Simulation summary

Task: estimate the r²SCAN result for LuOs2Si2 (space group I4/mmm) (+3% biaxial strain in the (100) plane).
Answer: computed band gap 0.0 eV

When unstrained BaZr0.5Sn0.5O3 (alloy, Pm-3m) is measured, the band gap is 4.2 eV (UV-vis diffuse reflectance at room temperature).
Q: What does LDA give for the barium zirconium tin oxide Ba₂ZrSnO₆ (space group P4/mmm, tetragonal) (+2.4% biaxial strain parallel to (001))?
A: The computed band gap is 1.5 eV.